Simulation summary

| crystal | symmetry | system | functional | remark | result |
|---|---|---|---|---|---|
| MnGeO4 | P4_2/m | - | r²SCAN | - | calculated density 4.70 g/cm3; E_compound − E_competing phases 44 meV/atom; atomization energy per atom 4.95 eV per atom |
| InPt3Ge5 | Imm2 | - | r²SCAN | - | net magnetic moment μ 0.00 μB per atom |
| SmPt2Ge2 | P4/nmm | - | r²SCAN | 4f moments left out | net magnetic moment μ 0.00 μB per atom |
| AgTaMoS4 | P2/m | - | HSE06 | - | calculated VBM–CBM gap 0.15 eV |
| AuNa2KO2 | Pnnm | (110) surface, another termination | r²SCAN | may be polar | E_surf 0.81 J/m^2 |
| YLaO2F2 | R3m | - | HSE06 | - | calculated VBM–CBM gap 6.15 eV |
| ZnCd2HgTe4 | P-4m2 | (114) surface | the study of adsorption in HSE06 (starting from r2SCAN+rVV10's structures) | - | DFT-HSE06 adsorption energy of atomic oxygen 2.05 eV; DFT-HSE06 adsorption energy of atomic sulfur 0.71 eV; oxygen adsorption energy minus sulfur adsorption energy with the HSE06 hybrid functional 1.33 eV |
| Cd3CaS4 | Pm-3m | - | r²SCAN | - | compression modulus 76 GPa |
| Al4Y3Si5 | R-3m | elements: metals | r²SCAN | - | ΔE for the lowest-energy site swap of two unlike atoms 1.55 eV |
| BaGeAs2O6 | Pa-3 | - | r²SCAN | - | calculated minimum direct energy gap 2.88 eV |
| Sr3Li4Si2N6 | C2/m | site: Sr1 | an estimate of Ce³⁺'s light (PBEsol ΔSCF and a learned potential's force constants, scaled to measurement) | - | estimated Ce³⁺ 5d→4f emission energy 2.39 eV |
| IrW4B4 | C2/m | - | r²SCAN | - | V/N 10.9 Å3/atom |